compound  symmetry  case  theory  remark  result  experiment
MoSeTe  P-6m2  -  PBE+D3(BJ)  -  elastic constant C13 14.93 GPa; elastic constant C33 68.98 GPa; elastic constant C44 26.94 GPa; Poisson's ratio (Hill average) 0.189  -
Cu  Fm-3m  -  AM05  -  density of states within about 0.2 eV of the Fermi level 0.285 states/eV per atom; mean Fermi velocity 11.34 10⁵ m/s; elastic constant C11 213.9 GPa; elastic constant C12 153.3 GPa; elastic constant C44 105.3 GPa  C11 = 168 GPa (single crystal, 300 K), C12 = 122.1 GPa (single crystal, 298 K), C44 = 75.4 GPa (fcc)
MgLa2SiO6  P4/mmm  -  PBEsol  doubtful  hole mass (harmonic mean over directions) 0.997 m_e  -
Ag2NaBr2I  P3m1, no. 156  (11-20) plane strained biaxially by +3%  PBEsol  -  strain normal to the (11-20) plane -3.159 %  -
Mo2SSe2Te  P3m1, no. 156  (0001) plane strained biaxially by -0.75%  HSE06@PBE  -  computed smallest direct gap 1.889 eV  -
cuprous chromite (CuCrO2)  C2/m, no. 12  at a pressure of 20 GPa  PBEsol  -  net magnetic moment 0.00 μB per atom  -
germanium (Ge)  -  -  PBEsol  -  volume 23.0 Å³ per atom  volume = 22.64 Å³/atom (298 K, diffraction)
GeSi2O6  C2, no. 5  -  LDA  doubtful  hole mass (harmonic mean over directions) 3.464 m_e  -
Sn5PbBa4O15  P4/mmm, no. 123  -  PBE  -  computed band gap 0.67 eV  -
Li3Ag  Fm-3m  +0.8% biaxial strain in the (001) plane  BLYP  -  density of states within about 0.2 eV of the Fermi level 0.373 states/eV per atom; mean Fermi velocity 7.595 10⁵ m/s; energy relative to the unstrained cell 0.138 meV/atom; mean in-plane stress, positive in tension 0.159 GPa  -
Na6STeCl2  C2  -  PBE  -  mean electron effective mass 0.31 electron masses  -
NiCoGeSi  Pmn21, no. 31  -  LDA  -  density of states within about 0.2 eV of the Fermi level 0.326 states/eV per atom  -
L21 SnRh2Mn  -  -  PBEsol  -  net magnetic moment 1.17 μB per atom  saturation moment per atom = 0.775 μB (Heusler, 5 K)
ordered Ge0.5Sn0.5Se2  -  atomically thin sheet  LDA  doubtful: the gap is so narrow that the bands may be inverted  hole mass (harmonic mean over directions) 0.352 m_e  -
PdBa4O6  R-3c, no. 167  (10-10) plane strained biaxially by +1.6%  r²SCAN  -  computed band gap 1.60 eV  -
Pb3La5Br  P63/mcm, no. 193  -  PBE+D3(BJ)  -  density of states within about 0.4 eV of the Fermi level 0.856 states/eV per atom  -